Calculated properties

Mn5O8 in C2/m, monoclinic by r²SCAN => ΔH_f -2.07 eV atom⁻¹
PdCs7P2 in Cmcm, orthorhombic by r²SCAN => density 2.41 g/cc, cohesive energy per atom 1.85 eV atom⁻¹
CoK2F6 in Fm-3m, cubic by HSE => atomic volume 15.5 A^3/atom
Cu4SiO4 in I-4m2 by r²SCAN => ΔH_f -1.21 eV atom⁻¹
ZnAl2Se4 (zinc aluminum selenide) in I-4, tetragonal by r2SCAN+rVV10 => computed bandgap 2.89 eV; vs measured: band gap = 3.68 eV (single crystal, 10 K, direct, from A exciton series limit, E||c, excitonic reflection spectra)
ReMnAl4 in P4/mmm by r²SCAN => atomic volume 14.4 A^3/atom
Zr3Hf2Ge3 in P6_3/mcm, hexagonal by r²SCAN => density 9.03 g/cc, E_hull (compound itself excluded from the hull) 3 meV atom⁻¹, cohesive energy per atom 6.00 eV atom⁻¹, electronic density of states at the Fermi level N(E_F) 0.41 per eV per atom
Na2V3O6 in C2/m by GGA-PBE => largest site-resolved magnetic moment 0.78 Bohr magnetons, μ_0M_s 0.10 T, abs((N_↑ − N_↓)/(N_↑ + N_↓)) at E_F 89 %, energy by which FM order is favored over the best competing order 0.0 meV per magnetic atom
TlScS2 in P-3m1 by r²SCAN => computed bandgap 0.39 eV; vs measured: TlScS2 (P63/mmc): band gap = 1.51 eV (optical)
OsSbP in P21/c by r²SCAN => ΔH_f -0.26 eV atom⁻¹
L10 NiCo by r²SCAN => largest site-resolved magnetic moment 2.00 Bohr magnetons, μ_0M_s 1.41 T, abs((N_↑ − N_↓)/(N_↑ + N_↓)) at E_F 57 %, energy by which FM order is favored over the best competing order 121 meV per magnetic atom; vs measured: NiCo (alloy, Fm-3m): ordered moment = 1.8 μB (for Co, neutron diffuse scattering), saturation moment per atom = 1.235 μB (magnetic induction)
AlFeBO4 in Pnma, orthorhombic, element: Fe by r2SCAN+U+V (U and V by linear response) => largest atomic magnetic moment from r²SCAN+U+V 3.49 Bohr magnetons
RbOCN (rubidium cyanate) in P4mm, tetragonal by r²SCAN => net spin moment 0.00 μB per atom
ordered ZnSe0.5S0.5 in P-4m2, tetragonal by r²SCAN => density 4.76 g/cc, E_hull (compound itself excluded from the hull) 10 meV atom⁻¹, cohesive energy per atom 3.01 eV atom⁻¹
OsTa2B2 in P4/mnc, tetragonal by r²SCAN => atomic volume 11.9 A^3/atom
Ru2BaO6 in P-31m, trigonal, bands: r2scan, kelvin: 600 by r2SCAN+DMFT on the frontier bands at 600 K, paramagnetic => PM-phase bandgap E_g with the frontier bands treated in DMFT 1.8 eV, screened local moment along a single axis in paramagnetic frontier-band DMFT 2.9 Bohr magnetons, z component of the instantaneous local moment in frontier-band DMFT 2.93 Bohr magnetons